DFT results

NbW3SSe7 (space group P3m1), at 3 GPa / HSE06+D3(BJ) / calculated band-gap energy: 0.00 eV
MnWN2 (space group P63/mmc) / HSE03 / calculated band-gap energy: 0.00 eV
tetragonal In4GaN5 (space group I-4), (001)-plane biaxial strain: +2.4%, cell clamped out of plane / GGA-PBEsol / calculated band-gap energy: 0.00 eV [expt.: Ga0.2In0.8N (alloy, P63mc): band gap 0.98 eV (film, 10 K, photoluminescence)]
monoclinic C2H8BrN (space group C2/m) / HSE06+D3 / calculated band-gap energy: 6.19 eV
rhombohedral SiGe (space group R3m) / GFN1-xTB (tight binding) / calculated band-gap energy: 0.23 eV [expt.: Si0.5Ge0.5 (alloy, amorphous): optical gap 1.43 eV (film, hydrogenated a-Si,Ge:H, about 50 at.% Ge, magnetron sputtered, Tauc plot)]
cubic Mg2RuH6 (space group Fm-3m) / HSE / calculated band-gap energy: 4.57 eV
body-centered tetragonal NbO2 (space group I4_1/a) / HISS+SOC / calculated band-gap energy: 1.99 eV [expt.: band gap 0.88 eV]
orthorhombic TaRuCoAl (space group Pmmm), using the TaRuCoCu cell parameters / r²SCAN / calculated band-gap energy: 0.00 eV
Ga3AlSb4 (space group Cm) / HSE06@PBE / calculated band-gap energy: 0.65 eV
MgYNi4 (space group F-43m) / HSE / calculated band-gap energy: 0.00 eV
rhombohedral VMn3Te8 (space group R-3m) / vdW-DF-C09 / calculated band-gap energy: 0.00 eV
cubic SrTiF6 (space group Fm-3m) / ωB97X / calculated band-gap energy: 12.53 eV
monoclinic Hg3PI3 (space group Pm) / DFT-LDA / calculated band-gap energy: 0.60 eV
orthorhombic LaCuZn2Si (space group Imm2), using the LaAuZn2Si cell parameters / r²SCAN / calculated band-gap energy: 0.00 eV
trigonal Mn2Pt5Co (space group P3m1), +3% biaxial strain parallel to (0001) / PBEsol+DMFT / calculated band-gap energy: 0.00 eV
trigonal SnWMoS6 (space group P3m1) / DFT-LDA / calculated band-gap energy: 0.00 eV
C9H6FeO8 (space group P-1), at 1.5 GPa / optB88-vdW / calculated band-gap energy: 2.34 eV
rhombohedral KBrI6 (space group R-3m) / DD-RSH-CAM / calculated band-gap energy: 2.32 eV
Al2PAs (space group Pmn21), -1.2% uniaxial strain along [010] / GW (G0W0 from HSE06) / calculated band-gap energy: 2.44 eV
chalcopyrite ZnSiP2, -0.8% biaxial strain parallel to (110) / HSE / calculated band-gap energy: 1.92 eV [expt.: unstrained ZnSiP2 (chalcopyrite, I-42d): band gap 2.07 eV]
monoclinic WV2MoSe8 (space group Cm), (100)-plane biaxial strain: -2.4%, cell clamped out of plane / r2SCAN-L / calculated band-gap energy: 0.00 eV
rhombohedral Al5PSb4 (space group R3m), +1% biaxial strain parallel to (0001) / r2SCAN+rVV10 / calculated band-gap energy: 0.61 eV
LaBr3 (space group R-3), on the lattice of YBr3 / HSE12 / calculated band-gap energy: 5.26 eV [expt.: unstrained LaBr3 (P63/m): band gap 5.9 eV]
triclinic CaCdGe2As4 (space group P1) / HSE / calculated band-gap energy: 0.72 eV
rhombohedral BaMgZn2 (space group R3m), uniaxial [0001] strain of -1% / HSE / calculated band-gap energy: 0.00 eV
triclinic C18H10O4 (space group P-1) / HISS / calculated band-gap energy: 2.24 eV
HfZrMo4O16 (space group C2/m), +2% uniaxial strain along [100] / HSE / calculated band-gap energy: 4.27 eV
Ni5CuGa4 (space group P4/mmm) / GGA-PBEsol / calculated band-gap energy: 0.00 eV
rhombohedral GeBi2Te4 (space group R-3m), uniaxial [11-20] strain of -3.6% / B1WC / calculated band-gap energy: 1.13 eV [expt.: unstrained GeBi2Te4 (trigonal, R-3m): band gap 0.19 eV]
InS (space group P-3m1) / HSE06+D3 / calculated band-gap energy: 1.68 eV [expt.: InS (β, orthorhombic, Pnnm): band gap 2.07 eV (indirect)]
tetragonal Al4N2AsSb (space group P-4m2), using the Ga4N2AsSb cell parameters / WC / calculated band-gap energy: 0.00 eV
Lu2SbO2 (space group I4/mmm) / HSEsol / calculated band-gap energy: 0.00 eV